HSE06 predicts that K3SbSe3 (R3m) has a calculated band gap of 2.96 eV. r2SCAN+rVV10 gives TlCl2 (I4/mcm, #140) a magnetic moment of 0.00 μB/atom. PBE gives BaEr2O4 (Fd-3m, #227) a density of 7.29 g/cm³ and an energy above competing phases of 8 meV/atom. r2SCAN gives ZnBe2MoN4 (Pmn21) a magnetic moment of 0.00 μB/atom. r2SCAN+rVV10 gives plumboselite (Pb3O2(SeO3)) (Cmc21, #36) a calculated least direct gap of 2.99 eV. HSE06 gives LaSe2 (P21/c, #14) a calculated band gap of 0.67 eV. As measured, LaSe2 (P21/c) has a band gap of 1.06 eV (film, optical transmission). PBEsol+DMFT at 600 K, paramagnetic predicts that KNiO2 (C2/m) (double counting: following, kelvin: 600) has a gap of the paramagnet by DMFT of 0.4 eV, a paramagnet's largest lasting local moment along one axis by DMFT of 1.0 μB and a largest instantaneous local moment along one axis by DMFT of 1.37 μB. r2SCAN gives antiperovskite Ni3ZnN a density of 8.21 g/cm³, an energy above competing phases of -8 meV/atom, a cohesive energy of 4.22 eV/atom and a states at Fermi level of 0.48 per eV per atom.